Calculated properties

PBEsol+D3(BJ) gives AuO2Rb [Cmcm] (remark: doubtful: it relaxed to a cell whose proportions differ from the given one's by over 8%) a volume of 20 Å³/atom. When it is measured, the volume is 20.89 Å³/atom (diffraction).
rMS-RPBEl predicts that BeO2 [Pa-3] (+1% biaxial strain in the (001) plane) has a volume of 7 Å³/atom.
DFT-LDA gives AlO3Sc [R3c] a volume of 9 Å³/atom. Experiment gives AlO3Sc (Pnma) a volume of 9.30 Å³/atom (293 K, diffraction).
r2SCAN+D3(BJ) gives N [Cmcm] (+1.5% uniaxial strain along [010]) (remark: doubtful: two programs disagree under rev-vdW-DF2) a volume of 20 Å³/atom.
r²SCAN predicts that Au4BaPt2 [I4/mmm] has a volume of 20 Å³/atom.
optB86b-vdW predicts that Al2As3Ga2Sb [C2] (-3% biaxial strain in the (001) plane) has a volume of 24 Å³/atom.
r2SCAN0 predicts that N8Sc5Y3 [R-3m] has a volume of 12 Å³/atom.
MACE-MPA-0 (machine-learned potential) predicts that Ge5SSe3Te [R3m] (at 1.5 GPa) (remark: doubtful: this method may have relaxed the cell to another structure than the given one) has a volume of 22 Å³/atom.
SevenNet-0+D3(BJ) (machine-learned potential) gives AlBa3FO4 [I4/mcm] a volume of 17 Å³/atom.
HSE predicts that Ti6Mo2CuNi3 [I4mm] has a volume of 14 Å³/atom.
r²SCAN predicts that Ni3Ti5 [P4/mmm] has a volume of 14 Å³/atom.
rev-vdW-DF2 predicts that HfZr2 [P6/mmm] (-0.5% biaxial strain in the (0001) plane) has a volume of 22 Å³/atom.
DFT-LDA gives CGe6Si [R3m] (-0.5% uniaxial strain along [0001]) a volume of 19 Å³/atom.
PET-OMat-S (machine-learned potential) predicts that Cu2InLa2 [Immm] has a volume of 24 Å³/atom. Experimentally, Cu2InLa2 (P4/mbm) has a volume of 24.39 Å³/atom (diffraction).
GGA-PBEsol gives LuNi2Si2 [I4/mmm] (-1% uniaxial strain along [100]) a volume of 14 Å³/atom.
PET-OMat-S (machine-learned potential) predicts that CGe3 [P-3m1] has a volume of 18 Å³/atom.
GAM gives Mo2Ru [Cmme] a volume of 15 Å³/atom.
PET-OMAD-S (machine-learned potential) gives Ga5InSb6 [R3] a volume of 29 Å³/atom.
GGA-PBEsol gives PdAu2InSb2 [P-4m2] a volume of 23 Å³/atom.
r²SCAN predicts that zinc-blende OZn (+3% uniaxial strain along [001]) has a volume of 12 Å³/atom. Experiment gives unstrained OZn (P63mc) a volume of 11.90 Å³/atom (293 K, diffraction).
DFT-LDA gives Al2CsKSi2 [P4mm] a volume of 26 Å³/atom.
r²SCAN gives AgAlMg [Cmcm] a volume of 18 Å³/atom.
HSE predicts that Rh3Sb [Pm-3m] (+2.4% biaxial strain in the (001) plane) has a volume of 15 Å³/atom.
r²SCAN predicts that alpha-AlF3 [R-3c] has a volume of 11 Å³/atom. Experimentally, it has a volume of 10.92 Å³/atom (diffraction).